Crystal  Space group  System  Theory  Result  lab value
ordered GaTe0.25S0.75  P3m1  -2.25% biaxial strain in the (0001) plane, other dimensions held  r²SCAN+D3(BJ)  average nearest-neighbor distance 2.375 Å; minimum first-shell distance around Ga 2.337 Å; maximum first-shell bond length around gallium 2.550 Å  -
AgMn2GaTe4  I-42m  -  hybrid DFT (HSE06)  net spin moment 0.00 μB/atom  -
A15 V3Ir  -  -  rev-vdW-DF2  mean atomic volume 13.4 Å3/atom  volume 13.70 Å³/atom (diffraction)
ordered Mg0.75Hg0.25Te  P-43m  -  hybrid DFT (HSE06)  unit-cell edge length a 6.488 Å; volumetric mass density 4.767 g/cm^3; average nearest-neighbor distance 2.803 Å  -
Al7 Ni1  Fm-3m  on the lattice of TiAl7  vdW-DF-C09  largest atomic spin magnetic moment 0.000 μ_B  -
Ge3Si2C3  Fmm2  -  DFT (r2SCAN)  mean atomic volume 13.4 Å3/atom  -
Fe2NiPd  Cmmm  -  PET-OMat-S (machine-learned potential)  wavenumber of the lowest-lying optical phonon at the Brillouin zone centre (negative if imaginary) 113.3 cm^-1  -
ordered YSb0.25As0.75  Pm-3m  -  DFT (r2SCAN)  speed of sound (shear waves, polycrystal) 3.039 km s⁻¹; Debye temperature Θ_D from the average sound velocity 337.7 K  -